Simulation summary

Calculations on Heusler YPd₂Pb with DFT (r2SCAN) yield a ρ of 10.55 g/cm³, an E_hull (compound itself excluded from the hull) of 11 meV/atom, a cohesive energy of the solid of 4.53 eV per atom and a total density of states (TDOS) at E_F of 0.46 per eV per atom. Calculations on orthorhombic La2 S2 Te1 (Pnma, orthorhombic) with DFT (r2SCAN) yield a ρ of 5.56 g/cm³, an E_hull (compound itself excluded from the hull) of 56 meV/atom and a cohesive energy of the solid of 5.50 eV per atom. With PBEsol, we obtain for the Si supercell with 1 Si removed and 2 Na and 1 H inserted (q = −1, structure 498312) an E − E_start of -1.01 eV. With DFT (r2SCAN), we obtain for tetragonal Co1 Si3 Th1 (I4mm, tetragonal) a formation enthalpy of -0.64 eV per atom. With DFT (r2SCAN), we obtain for trigonal N2 Te1 U2 (P3̄m1, trigonal) a maximum atomic magnetic moment μ_max of 1.59 μB, a magnetisation μ_0M of 0.00 T, an absolute DOS spin polarization at E_F of 0.0 % and a ferromagnetic stabilization energy relative to the lowest competing magnetic order of -10 meV per magnetic atom. Calculations on monoclinic Li5 N3 Ti1 (C2/m, monoclinic) with DFT (r2SCAN) yield a mean atomic volume of 9.5 Å³/atom. Calculations on B₂O₃-II with DFT (r2SCAN) yield a mean atomic volume of 7.5 Å³/atom. As measured, B2O3 (P3121) has a volume of 9.05 Å³/atom (diffraction). Calculations on CaDy2ThS6 (P21/m) with DFT (r2SCAN) (remark: 4f moments left out) yield a magnetic moment of 0.00 Bohr magnetons per atom.